Q: What does DFT (PBEsol) give for InGa3Sb4 (P3m1) (remark: doubtful)?
A: The shear modulus (Hill average) is 25.05 GPa, the Young's modulus (Hill average) is 64.04 GPa, the elastic constant C11 is 82.19 GPa, the elastic constant C12 is 35.66 GPa, the elastic constant C13 is 23.61 GPa and the elastic constant C33 is 103.3 GPa.

Q: What does DFT (r2SCAN) give for ordered Rb0.6Na0.4Br (I4/mmm)?
A: The formation energy is -1.94 eV/atom.

Q: What does PBE+D3(BJ) give for C4 Ge1 Pb5 (R3m) (at a pressure of 1.5 GPa)?
A: The computed band gap is 0.00 eV.

Task: estimate the DFT (r2SCAN) result for ordered Hf0.25Ti0.75N (Cmmm) (biaxially strained by +2% in the (100) plane).
Answer: volume 10.4 Å³/atom

Task: estimate the vdW-DF2 result for Al2 Hg1 Sn1 (Cm) (remark: doubtful).
Answer: mean Fermi velocity 10.07 10⁵ m/s

Q: What does DFT (PBEsol) give for Hf1 N4 Sn2 (Pm) (remark: doubtful)?
A: The hole mass (harmonic mean over directions) is 1.473 m_e.

Q: What does SevenNet-l3i5 (machine-learned potential) give for CsCl-type MnHg (Pm-3m) (remark: not the ground state)?
A: The volume is 18.5 Å³/atom.
Measurements on it find a volume of 18.38 Å³/atom (diffraction).

Task: estimate the r²SCAN+rVV10 result for Mo2 Te8 V1 W1 (Pm) (biaxially strained by +1.2% in the (001) plane).
Answer: volume 25.6 Å³/atom